At the WC level, O4 Rb4 Ru1 (C2/m) (applied [100]–[010] shear of +3.38%) shows a max. atomic spin moment ms of 1.253 Bohr magnetons.

According to MGGAC, Mn1 Te2 Zn1 (P-4m2) has a max. atomic spin moment ms of 4.272 Bohr magnetons.

According to r²SCAN, Ba2LaRuO6 (R-3) (remark: not the ground state; doubtful: differences from other cells or methods may come from unequal k-meshes, smearings or other settings) has a max. atomic spin moment ms of 1.631 Bohr magnetons. In experiments on Ba2LaRuO6 (P-1), the ordered moment is 1.96 μB (powder, for Ru, neutron diffraction).

At the MS-PBEl level, F6 Fe1 Sn1 (R-3) shows a max. atomic spin moment ms of 3.737 Bohr magnetons.